{"compound": "cubic Mo₁₂CoIr₃", "space_group": "Fm-3, cubic", "method": "PET-OMat-S (machine-learned potential)", "enthalpy of formation [eV per atom]": -0.07}
{"compound": "monoclinic CuI₂Br", "space_group": "P2₁/m, monoclinic", "method": "r2SCAN", "enthalpy of formation [eV per atom]": -0.36}
{"compound": "monoclinic BaMoW₂Se₃", "space_group": "P2₁/m, monoclinic", "method": "PET-MAD-S 1.6 (machine-learned potential)", "enthalpy of formation [eV per atom]": -0.84}
{"compound": "monoclinic Mg₂Hg₂Zn₃S₇", "space_group": "Cm, monoclinic", "method": "vdW-DF2", "remark": "doubtful: it includes the strain energy of another functional's geometry", "enthalpy of formation [eV per atom]": -0.88}
{"compound": "tetragonal Cs₂AgCuCl₆", "space_group": "I4/mmm, tetragonal", "method": "LDA", "remark": "doubtful: it includes the strain energy of another functional's geometry", "enthalpy of formation [eV per atom]": -1.32}
{"compound": "monoclinic Sr₈BiSb₂AsBr₄", "space_group": "Pm, monoclinic", "method": "MACE-MPA-0 (machine-learned potential)", "enthalpy of formation [eV per atom]": -1.52}
{"compound": "BiSbS4", "space_group": "Cm", "method": "MACE-MPA-0 (machine-learned potential)", "remark": "doubtful: it includes the strain energy of another functional's geometry", "enthalpy of formation [eV per atom]": -0.21}
{"compound": "monoclinic In₃Al₄P₂As₅", "space_group": "Cm, monoclinic", "method": "MACE-MPA-0 (machine-learned potential)", "enthalpy of formation [eV per atom]": -0.38}
{"compound": "monoclinic CdHg₂S₃", "space_group": "Cc, monoclinic", "method": "BLYP+D3", "remark": "doubtful: it includes the strain energy of another functional's geometry", "enthalpy of formation [eV per atom]": -0.67}
{"compound": "monoclinic Cd₈S₄SeTe₃", "space_group": "Cm, monoclinic", "method": "optB86b-vdW", "remark": "doubtful: it includes the strain energy of another functional's geometry", "enthalpy of formation [eV per atom]": -0.52}
{"compound": "rhombohedral Zr₃NbRu", "space_group": "R3m, rhombohedral", "method": "MS-PBEl", "remark": "doubtful: it includes the strain energy of another functional's geometry", "enthalpy of formation [eV per atom]": -0.23}
{"compound": "trigonal Pb₄Cd₂Se₅Te", "space_group": "P-3m1, trigonal", "method": "HSE06", "enthalpy of formation [eV per atom]": -0.57}
{"compound": "KFeCl3", "space_group": "C2/m", "method": "SevenNet-0 (machine-learned potential)", "enthalpy of formation [eV per atom]": -1.32}
{"compound": "TaNb3O8F4", "space_group": "Pmm2", "method": "HSE06", "enthalpy of formation [eV per atom]": -3.04}
{"compound": "tetragonal CaCoMnGe₂", "space_group": "I-4m2, tetragonal", "method": "LDA", "remark": "doubtful: it includes the strain energy of another functional's geometry", "enthalpy of formation [eV per atom]": -0.43}
{"compound": "rhombohedral Co₃NiO₈", "space_group": "R-3m, rhombohedral", "system": "nanosheet, layer count 1", "method": "r2SCAN", "remark": "doubtful: it includes the strain energy of another functional's geometry", "enthalpy of formation [eV per atom]": -0.97}
{"compound": "Nb5Mo4Fe", "space_group": "P4/mmm", "method": "SevenNet-0 (machine-learned potential)", "enthalpy of formation [eV per atom]": -0.18}
{"compound": "monoclinic In₂BiO₅", "space_group": "C2/c, monoclinic", "method": "MACE-MPA-0 (machine-learned potential)", "enthalpy of formation [eV per atom]": -1.48}
{"compound": "TaPt8", "space_group": "I4/mmm", "method": "PBEsol", "enthalpy of formation [eV per atom]": -0.43}
{"compound": "orthorhombic CaAs₂", "space_group": "Pnma, orthorhombic", "method": "rSCAN", "remark": "doubtful: it includes the strain energy of another functional's geometry", "enthalpy of formation [eV per atom]": -0.86}
{"compound": "hexagonal Ba₂Ga₃Si", "space_group": "P-6m2, hexagonal", "method": "HSE06", "remark": "doubtful: it includes the strain energy of another functional's geometry", "enthalpy of formation [eV per atom]": -0.50}
{"compound": "monoclinic Zn₅S₃Se₂", "space_group": "C2, monoclinic", "method": "PET-MAD-S 1.6 (machine-learned potential)", "enthalpy of formation [eV per atom]": -0.96}
{"compound": "AgSCO3F3", "space_group": "R-3", "method": "SevenNet-l3i5+D3(BJ) (machine-learned potential)", "enthalpy of formation [eV per atom]": -1.26}
{"compound": "hexagonal Bi₃Se₃O", "space_group": "P6₃/m, hexagonal", "method": "HSE06", "remark": "doubtful: it includes the strain energy of another functional's geometry", "enthalpy of formation [eV per atom]": -0.45}
{"compound": "tetragonal MgHf₄In₅", "space_group": "P4/mmm, tetragonal", "method": "r2SCAN", "enthalpy of formation [eV per atom]": -0.22}
{"compound": "tetragonal PdCuAsO", "space_group": "P4/nmm, tetragonal", "method": "LDA", "remark": "doubtful: it includes the strain energy of another functional's geometry", "enthalpy of formation [eV per atom]": -0.31}
{"compound": "Cu2GeSe3", "space_group": "Cmc21", "method": "SevenNet-l3i5 (machine-learned potential)", "enthalpy of formation [eV per atom]": -0.24, "measured": "Cu2GeSe3 (Cc): formation enthalpy = -170 kJ/mol, or -0.3 eV per atom (at 298 K, by electromotive force measurements)"}
{"compound": "MnCo3Al4", "space_group": "P4/mmm", "method": "r2SCAN", "remark": "doubtful: it includes the strain energy of another functional's geometry", "enthalpy of formation [eV per atom]": -0.50}
{"compound": "CuSnBiTe3", "space_group": "P21/m", "method": "vdW-DF2", "remark": "doubtful: it includes the strain energy of another functional's geometry", "enthalpy of formation [eV per atom]": 0.05}
{"compound": "monoclinic Sc₃Bi₂Te", "space_group": "C2/c, monoclinic", "method": "r2SCAN", "enthalpy of formation [eV per atom]": -1.02}
{"compound": "tetragonal Pd₅SnTe₂", "space_group": "I4/mmm, tetragonal", "system": "nanosheet, layer count 1", "method": "HSE06+D3(BJ)", "remark": "doubtful: it includes the strain energy of another functional's geometry", "enthalpy of formation [eV per atom]": -0.45}
{"compound": "monoclinic SrPb₂B₃P₃O₁₅", "space_group": "C2, monoclinic", "method": "revTPSS", "remark": "doubtful: it includes the strain energy of another functional's geometry", "enthalpy of formation [eV per atom]": -2.29}